{"formula": "AlCuPtTi", "sg": "F-43m", "case": "same cell size and shape as TiNiCuAl", "xc": "BLYP", "calculated band gap [eV]": 0.00}
{"formula": "Y2Mn2FeCoGe4", "sg": "C222", "xc": "HISS", "calculated band gap [eV]": 0.00}
{"formula": "2H-GaS", "case": "uniaxial strain ε = +3% along [11-20]", "xc": "r2SCAN+D3(BJ)", "calculated band gap [eV]": 1.64, "experiment": "unstrained GaS (2H beta layered hexagonal, P63/mmc): band gap 2.58 eV (300 K, optical absorption)"}
{"formula": "AlSrSiO₄F", "sg": "C2/c", "xc": "DFT (PBEsol)", "calculated band gap [eV]": 5.03}
{"formula": "Hf3Pd3CuAu2In3", "sg": "Imm2", "xc": "DFT-LDA", "calculated band gap [eV]": 0.00}
{"formula": "ordered Cd₀.₇₅Zn₀.₂₅S", "sg": "P-43m", "case": "under 6 GPa pressure", "xc": "DFT (PBEsol)", "calculated band gap [eV]": 1.40}
{"formula": "Fe₂Ag₂TeS₃", "sg": "C2", "xc": "HSE06 hybrid DFT", "remark": "not the ground state; doubtful", "calculated band gap [eV]": 0.00}
{"formula": "Sn₅PbTe₆", "sg": "C2/m", "xc": "HSEsol", "calculated band gap [eV]": 0.23}
{"formula": "Hf2ZrN", "sg": "Immm", "xc": "DFT-LDA", "calculated band gap [eV]": 0.00}
{"formula": "NbSi₃C₄", "sg": "P3m1", "xc": "HSE06 hybrid DFT", "calculated band gap [eV]": 0.00}
{"formula": "CsBrF2", "sg": "R-3m", "xc": "HSE06 hybrid DFT", "calculated band gap [eV]": 4.92}
{"formula": "Sn2Te2SeS", "sg": "Pm", "xc": "DFT (PBEsol)", "calculated band gap [eV]": 0.00}
{"formula": "Ag₅Zr", "sg": "P4/mmm", "xc": "LDA (VWN)", "calculated band gap [eV]": 0.00}
{"formula": "Mg2CdHgZnSe5", "sg": "Cm", "xc": "DFT-LDA", "calculated band gap [eV]": 0.79}
{"formula": "Sn₂S", "sg": "P6₃/mmc", "xc": "mBEEF", "calculated band gap [eV]": 0.00}
{"formula": "TiTaN₂", "sg": "Pmma", "case": "same cell size and shape as TaMoN₂", "xc": "HSE06 hybrid DFT", "calculated band gap [eV]": 0.00}
{"formula": "ZnO", "sg": "R3m", "xc": "HSE06 hybrid DFT", "calculated band gap [eV]": 2.50, "experiment": "ZnO (P63mc): band gap 3.2 eV (300 K)"}
{"formula": "CuGaI4", "sg": "I-4", "case": "at 2 GPa", "xc": "PBEsol+D3(BJ)", "calculated band gap [eV]": 1.09}
{"formula": "GaAuNi₂", "sg": "P4/mmm", "xc": "HSE12s", "calculated band gap [eV]": 0.00}
{"formula": "MoHgO₄", "sg": "C2/c", "xc": "r2SCANh", "calculated band gap [eV]": 3.35}
{"formula": "hexagonal Sc3In", "sg": "P63/mmc", "xc": "r2SCAN+rVV10", "calculated band gap [eV]": 0.00}
{"formula": "Al₃InSbAs₃", "sg": "P3m1", "case": "+1.5% (10-10) biaxial strain", "xc": "N12", "calculated band gap [eV]": 0.30}
{"formula": "GaAuSe₂", "sg": "R-3m", "xc": "rSCAN", "calculated band gap [eV]": 0.20}
{"formula": "ordered Ba₀.₂₅Ca₀.₇₅O", "sg": "P4/mmm", "xc": "CAM-B3LYP+SOC", "calculated band gap [eV]": 6.40}
{"formula": "Co2HfGe2", "sg": "I4/mmm", "xc": "HSE06 hybrid DFT", "calculated band gap [eV]": 0.00}
{"formula": "Mg5CdZn4Sn2", "sg": "I4/mmm", "xc": "DFT (PBEsol)", "calculated band gap [eV]": 0.00}
{"formula": "NiRhAg₄", "sg": "I422", "xc": "DFT (PBEsol)", "calculated band gap [eV]": 0.00}
{"formula": "GaAg₂BSSe₃", "sg": "P1", "xc": "HSE06 hybrid DFT", "calculated band gap [eV]": 2.17}
{"formula": "AuAgLa₂O₆", "sg": "Pm", "xc": "HSE06 hybrid DFT", "calculated band gap [eV]": 2.53}
{"formula": "Ba₂H₃I", "sg": "P-3m1", "xc": "HISS", "calculated band gap [eV]": 3.51}
{"formula": "MgBaO₂", "sg": "P4/nmm", "xc": "HSE06 hybrid DFT", "calculated band gap [eV]": 4.20}
{"formula": "Ge₃Sb₄", "sg": "Fd-3m", "xc": "HSE06 hybrid DFT", "calculated band gap [eV]": 0.00}